Within DFT-r2SCAN, Ni9PbGe2 (space group P-3m1, trigonal) is found to have an atomic volume of 11.8 Å3/atom.
Within PET-OMat-S (machine-learned potential), KErTe2 (space group R-3m, rhombohedral) is found to have an atomic volume of 35.6 Å3/atom. When it is measured, the volume is 34.06 Å³/atom (diffraction).
Within DFT-PBEsol, Ca2Mg2Cu (space group R-3m) is found to have an atomic volume of 25.1 Å3/atom.
Ag2AlBS4 (space group C2) was studied in DFT-r2SCAN, where its atomic volume equals 18.6 Å3/atom.